Computed values

PBEsol gives BaPbHf2O6 (No. 123) (+1.6% biaxial strain in the (001) plane) a lattice constant a of 4.198 Å, a lattice constant c of 8.195 Å, a density of 9.169 g/cm³, a mean distance to the nearest neighbour of 2.241 Å, a shortest distance from O to its first shell of neighbours of 2.027 Å and a longest distance from O to its first shell of neighbours of 2.099 Å. PBE gives Na6Cl5Br (Cmmm) (-1.5% biaxial strain in the (010) plane) a lattice constant a of 5.665 Å, a lattice constant b of 17.35 Å, a lattice constant c of 5.661 Å, a density of 2.358 g/cm³, a mean distance to the nearest neighbour of 2.823 Å and a shortest distance from Na to its first shell of neighbours of 2.806 Å. PBE gives Hf4CN3 (No. 12) (+3% biaxial strain in the (001) plane) a lattice constant a of 11.03 Å, a lattice constant b of 3.325 Å, a lattice constant c of 5.504 Å, a density of 12.84 g/cm³, a mean distance to the nearest neighbour of 2.267 Å and a shortest distance from C to its first shell of neighbours of 2.260 Å. PBEsol gives tetragonal ZrO2 (+1% biaxial strain in the (110) plane) a lattice constant a of 3.597 Å, a lattice constant c of 5.228 Å, a density of 6.050 g/cm³, a mean distance to the nearest neighbour of 2.076 Å, a shortest distance from Zr to its first shell of neighbours of 2.076 Å and a longest distance from Zr to its first shell of neighbours of 2.076 Å. Experiment gives unstrained ZrO2 (tetragonal, P42/nmc) a = 5.11 Å (face-centred fluorite-type cell) and a density of 6.1 g/cm³ (high-temperature form). PBE predicts that calcite-type NaNO3 (-2% biaxial strain in the (0001) plane) has a lattice constant a of 5.060 Å, a lattice constant c of 17.43 Å, a density of 2.191 g/cm³, a mean distance to the nearest neighbour of 1.497 Å, a shortest distance from N to its first shell of neighbours of 1.267 Å and a longest distance from N to its first shell of neighbours of 1.267 Å. In experiments on unstrained NaNO3 (soda niter (calcite type), R-3c), a = 5.07, c = 16.829 Å (298 K, X-ray diffraction). In experiments on unstrained NaNO3 (trigonal, R-3c), the density is 2.26 g/cm³ (single crystal). LDA gives Mo2Ir (No. 225) (at 3 GPa) a lattice constant a of 5.917 Å, a density of 12.32 g/cm³, a mean distance to the nearest neighbour of 2.562 Å and a mean distance from the Ir site to its 8 nearest neighbours of 2.562 Å. PBE gives ordered Sc0.8In0.2N (No. 71) (-1.6% biaxial strain in the (010) plane) a lattice constant a of 3.171 Å, a lattice constant b of 4.597 Å, a lattice constant c of 15.79 Å, a density of 5.264 g/cm³, a mean distance to the nearest neighbour of 2.215 Å and a shortest distance from Sc to its first shell of neighbours of 2.183 Å. PBE+D3(BJ) gives HfTiPtSe6 (P3m1) (+1.5% biaxial strain in the (0001) plane) a lattice constant a of 3.715 Å, a lattice constant c of 16.77 Å, a density of 7.418 g/cm³, a mean distance to the nearest neighbour of 2.591 Å, a shortest distance from Pt to its first shell of neighbours of 2.511 Å and a longest distance from Pt to its first shell of neighbours of 2.514 Å. r2SCAN predicts that Ag10Cu2Sn3Sb (No. 6) (-0.8% uniaxial strain along [010]) has a lattice constant a of 6.042 Å, a lattice constant b of 4.670 Å, a lattice constant c of 10.31 Å, a density of 9.611 g/cm³, a mean distance to the nearest neighbour of 2.867 Å and a shortest distance from Sn to its first shell of neighbours of 2.821 Å. PBE predicts that InGa5N6 (No. 146) (+1.6% biaxial strain in the (11-20) plane) has a lattice constant a of 5.736 Å, a lattice constant c of 16.25 Å, a density of 5.967 g/cm³, a mean distance to the nearest neighbour of 1.993 Å, a shortest distance from In to its first shell of neighbours of 2.154 Å and a longest distance from In to its first shell of neighbours of 2.165 Å. PBE gives Zr2Nb3N5 (R-3m) a lattice constant a of 3.181 Å, a lattice constant c of 38.67 Å, a density of 7.808 g/cm³ and a mean distance to the nearest neighbour of 2.234 Å. PBE gives TiNbO4 (No. 65) a lattice constant a of 6.682 Å, a lattice constant b of 6.824 Å, a lattice constant c of 2.984 Å, a density of 4.997 g/cm³ and a mean distance to the nearest neighbour of 2.003 Å. PBE+D3(BJ) predicts that CuInBr4 (No. 12) (at 1.5 GPa) has a lattice constant a of 12.18 Å, a lattice constant b of 3.843 Å, a lattice constant c of 6.572 Å, a density of 5.472 g/cm³, a mean distance to the nearest neighbour of 2.644 Å and a shortest distance from In to its first shell of neighbours of 2.634 Å. rev-vdW-DF2 predicts that W3MoSe7Te (P3m1) (+1% uniaxial strain along [1-100]) has a lattice constant a of 3.355 Å, a lattice constant c of 26.40 Å, a density of 8.618 g/cm³, a mean distance to the nearest neighbour of 2.561 Å, a shortest distance from Se to its first shell of neighbours of 2.542 Å and a longest distance from Se to its first shell of neighbours of 2.558 Å. PBE+D3(BJ) gives ordered GaTe0.5Se0.5 (No. 8) a lattice constant a of 10.49 Å, a lattice constant b of 3.983 Å, a density of 5.406 g/cm³, a mean distance to the nearest neighbour of 2.533 Å, a β of the conventional cell of 105.9 ° and a shortest distance from Te to its first shell of neighbours of 2.675 Å. PBEsol gives Sr2BN2Br (No. 166) a lattice constant a of 4.085 Å, a lattice constant c of 26.44 Å, a density of 3.832 g/cm³ and a mean distance to the nearest neighbour of 2.048 Å. Experimentally, it has a = 4.117 Å (powder X-ray diffraction). Experimentally, Sr2BN2Br (trigonal) has a density of 3.77 g/cm³ (X-ray density).